Calculated properties

CsW2P2 (space group I4/mmm, No. 139) / PBEsol / ρ: 8.385 g/cm^3 / average nearest-neighbor distance: 2.709 angstrom / lattice parameter a: 3.759 angstrom / length of lattice vector c: 15.77 angstrom / ⟨dNN⟩ (W site, 4-fold coordination): 2.511 angstrom
InPt (space group Pm-3m, No. 221) / PBEsol / ρ: 14.75 g/cm^3 / average nearest-neighbor distance: 2.830 angstrom / lattice parameter a: 3.268 angstrom / ⟨dNN⟩ (Pt site, 8-fold coordination): 2.830 angstrom
cubic BaZrO3 (space group Pm-3m, No. 221) / PBE / ρ: 6.067 g/cm^3 / average nearest-neighbor distance: 2.290 angstrom / lattice parameter a: 4.230 angstrom / ⟨dNN⟩ (Ba site, 12-fold coordination): 2.991 angstrom [experiment: density = 6.26 g/cm³ (cubic, theoretical density), a = 4.192 Å (cubic perovskite)]
GaTaN2O (space group C2/m, No. 12) / PBEsol / ρ: 8.164 g/cm^3 / average nearest-neighbor distance: 1.933 angstrom / lattice parameter a: 7.594 angstrom / lattice parameter b: 7.928 angstrom / length of lattice vector c: 5.132 angstrom / cell angle beta (conventional cell): 129.1 degrees
MnPC (space group Pmm2, No. 25) / PBE / ρ: 5.061 g/cm^3 / average nearest-neighbor distance: 1.880 angstrom / lattice parameter a: 2.850 angstrom / lattice parameter b: 4.866 angstrom / length of lattice vector c: 4.633 angstrom / ⟨dNN⟩ (Mn site, 2-fold coordination): 2.199 angstrom
Mn6GaAgN2 (space group Fm-3m, No. 225) / LDA / ρ: 8.672 g/cm^3 / average nearest-neighbor distance: 2.011 angstrom / lattice parameter a: 7.429 angstrom / ⟨dNN⟩ (Ag site, 12-fold coordination): 2.626 angstrom
Hf2GeSi3 (space group C2) / PBEsol / ρ: 8.833 g/cm^3 / average nearest-neighbor distance: 2.639 angstrom / lattice parameter a: 5.050 angstrom / lattice parameter b: 8.596 angstrom / length of lattice vector c: 5.115 angstrom / cell angle beta (conventional cell): 119.5 degrees
VMo3S8 (space group P-6m2) / PBE+D3(BJ) (remark: doubtful) / ρ: 4.841 g/cm^3 / average nearest-neighbor distance: 2.384 angstrom / lattice parameter a: 3.146 angstrom / length of lattice vector c: 23.83 angstrom / ⟨dNN⟩ (V site, 6-fold coordination): 2.342 angstrom
GeBi2Ga2Te7 (space group P-3m1, No. 164) / rev-vdW-DF2 / ρ: 7.000 g/cm^3 / average nearest-neighbor distance: 2.954 angstrom / lattice parameter a: 4.231 angstrom / length of lattice vector c: 23.31 angstrom / ⟨dNN⟩ (Ga site, 6-fold coordination): 2.943 angstrom
akimotoite (MgSiO3) (space group R-3) / LDA / ρ: 3.882 g/cm^3 / average nearest-neighbor distance: 1.801 angstrom / lattice parameter a: 4.705 angstrom / length of lattice vector c: 13.44 angstrom / closest interatomic contact involving magnesium: 1.977 angstrom [experiment: density = 3.807 g/cm³ (ilmenite, 298 K), a = 4.746, c = 13.511 Å (akimotoite (ilmenite type), 298 K, X-ray diffraction)]
hexagonal-diamond Ge (space group P63/mmc), started as lonsdaleite / PBE / ρ: 5.033 g/cm^3 / average nearest-neighbor distance: 2.493 angstrom / lattice parameter a: 4.065 angstrom / length of lattice vector c: 6.696 angstrom / closest interatomic contact involving germanium: 2.493 angstrom [experiment: Ge (Fd-3m): density = 5.323 g/cm³ (at STP); Ge (P63/mmc): a = 3.986, c = 6.577 Å (nanostructure, synchrotron X-ray diffraction)]
Ag3FBr2 (space group P-3m1, No. 164) / PBE / ρ: 6.577 g/cm^3 / average nearest-neighbor distance: 2.730 angstrom / lattice parameter a: 4.070 angstrom / length of lattice vector c: 8.843 angstrom / ⟨dNN⟩ (F site, 6-fold coordination): 2.568 angstrom
CsCuVN2 (space group P-4m2, No. 115) / PBEsol / ρ: 5.528 g/cm^3 / average nearest-neighbor distance: 2.180 angstrom / lattice parameter a: 3.506 angstrom / length of lattice vector c: 6.731 angstrom / ⟨dNN⟩ (Cs site, 6-fold coordination): 3.143 angstrom
HgPbSSe (space group P3m1, No. 156) / rev-vdW-DF2 / ρ: 6.575 g/cm^3 / average nearest-neighbor distance: 2.687 angstrom / lattice parameter a: 4.387 angstrom / length of lattice vector c: 7.862 angstrom / ⟨dNN⟩ (Hg site, 4-fold coordination): 2.669 angstrom
InGaP2 (space group Pmn21, No. 31) / LDA / ρ: 4.651 g/cm^3 / average nearest-neighbor distance: 2.377 angstrom / lattice parameter a: 3.944 angstrom / lattice parameter b: 6.879 angstrom / length of lattice vector c: 6.488 angstrom / ⟨dNN⟩ (P site, 4-fold coordination): 2.430 angstrom
MoNiCu (space group P3m1, No. 156) / PBE / ρ: 9.165 g/cm^3 / average nearest-neighbor distance: 2.574 angstrom / lattice parameter a: 2.660 angstrom / length of lattice vector c: 6.449 angstrom / ⟨dNN⟩ (Mo site, 12-fold coordination): 2.672 angstrom
LaOH (space group Fddd, No. 70) / PBE / ρ: 4.914 g/cm^3 / average nearest-neighbor distance: 2.410 angstrom / lattice parameter a: 7.664 angstrom / lattice parameter b: 9.518 angstrom / length of lattice vector c: 11.56 angstrom / ⟨dNN⟩ (La site, 6-fold coordination): 2.414 angstrom
fluorite CdF2 (space group Fm-3m, No. 225) / PBE / ρ: 6.081 g/cm^3 / average nearest-neighbor distance: 2.372 angstrom / lattice parameter a: 5.477 angstrom / ⟨dNN⟩ (Cd site, 8-fold coordination): 2.372 angstrom [experiment: density = 6.33 g/cm³ (298 K), a = 5.4 Å (fluorite, 298 K)]
KLaHfZrO6 (space group F-43m, No. 216) / PBEsol / ρ: 6.511 g/cm^3 / average nearest-neighbor distance: 2.224 angstrom / lattice parameter a: 8.216 angstrom / ⟨dNN⟩ (Zr site, 6-fold coordination): 2.055 angstrom
cubic BaTiO3 (space group Pm-3m), -1% uniaxial strain along [001] / LDA / ρ: 6.304 g/cm^3 / average nearest-neighbor distance: 2.132 angstrom / shortest Ba nearest-neighbour distance: 2.784 angstrom / longest Ba–X distance (X = first-shell neighbor): 2.802 angstrom / average lateral strain: 0.262 % [experiment: unstrained BaTiO3 (cubic, Pm-3m): density = 6.017 g/cm³ (above 393 K)]
YC3O6H3 (space group R3m, No. 160) / PBEsol / ρ: 3.071 g/cm^3 / average nearest-neighbor distance: 1.279 angstrom / lattice parameter a: 10.35 angstrom / length of lattice vector c: 3.918 angstrom / ⟨dNN⟩ (Y site, 9-fold coordination): 2.427 angstrom
GeSn5N8 (space group R-3m) / PBE / ρ: 7.048 g/cm^3 / average nearest-neighbor distance: 2.104 angstrom / lattice parameter a: 6.387 angstrom / length of lattice vector c: 15.57 angstrom / mean first-shell distance at the Sn site: 2.167 angstrom
PdCoGeSi (space group Pmn21, No. 31) / PBE / ρ: 7.820 g/cm^3 / average nearest-neighbor distance: 2.367 angstrom / lattice parameter a: 3.332 angstrom / lattice parameter b: 5.519 angstrom / length of lattice vector c: 6.145 angstrom / ⟨dNN⟩ (Co site, 10-fold coordination): 2.623 angstrom
GeW2 (space group I4/mmm, No. 139) / PBE / ρ: 15.59 g/cm^3 / average nearest-neighbor distance: 2.734 angstrom / lattice parameter a: 3.267 angstrom / length of lattice vector c: 8.788 angstrom / ⟨dNN⟩ (Ge site, 14-fold coordination): 2.916 angstrom
RePt3S6Se2 (space group P2/m, No. 10) / PBE+D3(BJ) / ρ: 8.538 g/cm^3 / average nearest-neighbor distance: 2.412 angstrom / lattice parameter a: 4.896 angstrom / lattice parameter b: 3.572 angstrom / length of lattice vector c: 12.48 angstrom / cell angle beta (conventional cell): 90.16 degrees
cubic K2SnBr6 (space group Fm-3m, No. 225), -1.6% biaxial strain parallel to (001) / r2SCAN / ρ: 3.792 g/cm^3 / average nearest-neighbor distance: 2.854 angstrom / shortest Br nearest-neighbour distance: 2.606 angstrom / longest Br–X distance (X = first-shell neighbor): 2.626 angstrom / εzz (z normal to the (001) plane): 1.719 % [experiment: unstrained K2SnBr6 (phase not stated): density = 3.783 g/cm³]
WTeO6 (space group Pmmn, No. 59) / rev-vdW-DF2 / ρ: 6.931 g/cm^3 / average nearest-neighbor distance: 1.867 angstrom / lattice parameter a: 3.776 angstrom / lattice parameter b: 3.798 angstrom / length of lattice vector c: 13.61 angstrom / ⟨dNN⟩ (W site, 5-fold coordination): 1.892 angstrom
Cd3BiPAs2 (space group P-6m2, No. 187) / r2SCAN / ρ: 5.669 g/cm^3 / average nearest-neighbor distance: 2.631 angstrom / lattice parameter a: 4.694 angstrom / length of lattice vector c: 11.16 angstrom / mean first-shell distance at the Cd site: 2.693 angstrom
marcasite FeS2 (space group Pnnm) / PBEsol / ρ: 5.065 g/cm^3 / average nearest-neighbor distance: 2.200 angstrom / lattice parameter a: 4.381 angstrom / lattice parameter b: 5.351 angstrom / length of lattice vector c: 3.355 angstrom / ⟨dNN⟩ (S site, 3-fold coordination): 2.212 angstrom [experiment: density = 4.8813 g/cm³ (marcasite, X-ray density), a = 4.447, b = 5.429, c = 3.385 Å (marcasite, single crystal, 160 K, Pnnm setting, single-crystal X-ray diffraction, on the paper's own axes)]
ZnSnGe2O7 (space group C2, No. 5) / r2SCAN / ρ: 5.427 g/cm^3 / average nearest-neighbor distance: 1.796 angstrom / lattice parameter a: 6.647 angstrom / lattice parameter b: 8.505 angstrom / length of lattice vector c: 4.933 angstrom / cell angle beta (conventional cell): 104.4 degrees
In2Ga2P3Sb (space group Cmm2, No. 35), atomic ordering with Imm2 symmetry / PBEsol / ρ: 4.910 g/cm^3 / average nearest-neighbor distance: 2.466 angstrom / lattice parameter a: 8.175 angstrom / lattice parameter b: 8.248 angstrom / length of lattice vector c: 5.857 angstrom
Mo5Ni (space group P-6m2, No. 187) / PBEsol / ρ: 10.12 g/cm^3 / average nearest-neighbor distance: 2.657 angstrom / lattice parameter a: 2.706 angstrom / length of lattice vector c: 13.93 angstrom / ⟨dNN⟩ (Mo site, 12-fold coordination): 2.772 angstrom